First-principles data

When C<sub>4</sub>H<sub>10</sub>Cl<sub>2</sub>N<sub>6</sub>O<sub>4</sub>Zn [P2<sub>1</sub>/c] (pressure: 8 GPa) is calculated with DFT (PBEsol), the average volume per atom is 8 Å³/atom. Measurements on C4H10Cl2N6O4Zn (P21/c) at ambient pressure find a volume of 10.23 Å³/atom (diffraction).
When ScCoC [P4<sub>2</sub>/mmc] (ferromagnetic (100) sheets with alternating magnetization) is calculated with DFT (PBEsol) (remark: doubtful), the total magnetic moment per atom is 0.0 Bohr magnetons per atom.
We ran DFT (r2SCAN) on Fe<sub>2</sub>Ni<sub>7</sub> [P-62m] (-2.4% (10-10) biaxial strain) and found that its density of electronic states g(E) within roughly 0.2 eV on either side of the Fermi level is 0.767 states/eV per atom, its spin polarization near the Fermi level is -64.08 %, its highest spin magnetic moment among all atomic sites is 2.930 μ_B, its energy relative to the unstrained structure is 16.55 meV atom⁻¹ and its mean biaxial stress (tension positive) is -10.36 GPa.
We ran hybrid DFT (HSE06) on TaIrNi<sub>2</sub> [P4/mmm] and found that its average volume per atom is 13 Å³/atom.
When In6N2P3Sb [Pm] is calculated with r²SCAN-L, the density of electronic states g(E) within roughly 0.4 eV on either side of the Fermi level is 0.090 states/eV per atom.
We ran hybrid DFT (HSE06) on Al2Ga2S5Se [C2] (-1.5% biaxial strain in the (001) plane) and found that its calculated minimum direct band gap is 2.249 eV, its hole eff. mass (directional harmonic avg.) is 0.605 m_0, its energy relative to the unstrained structure is 5.827 meV atom⁻¹ and its mean biaxial stress (tension positive) is -3.376 GPa.
When Pb2NbIrO6 [Fm-3m] is calculated with DFT (PBEsol), the incompressibility is 204 GPa.
We ran WC on CrPtPdNi [P2/m] (remark: not the ground state) and found that its total magnetic moment per atom is 0.8 Bohr magnetons per atom.
We ran DFT (r2SCAN) on La3Y3P2As4 [C2] (+3% uniaxial strain along [010]) and found that its average volume per atom is 27 Å³/atom.
When Cd<sub>3</sub>Dy [I4/mmm] (under uniaxial strain of -2.4% in the [110] direction) is calculated with DFT (r2SCAN), the density of electronic states g(E) within roughly 0.4 eV on either side of the Fermi level is 1.251 states/eV per atom.
When In2Al3As4Bi [I-4m2] is calculated with DFT (PBEsol), the calculated band-gap energy is 0.2 eV.
We ran DFT (r2SCAN) on Fe<sub>3</sub>CuSi<sub>4</sub> [R3] and found that its density of electronic states g(E) within roughly 0.2 eV on either side of the Fermi level is 0.519 states/eV per atom, its spin polarization near the Fermi level is -38.83 % and its highest spin magnetic moment among all atomic sites is 0.817 μ_B.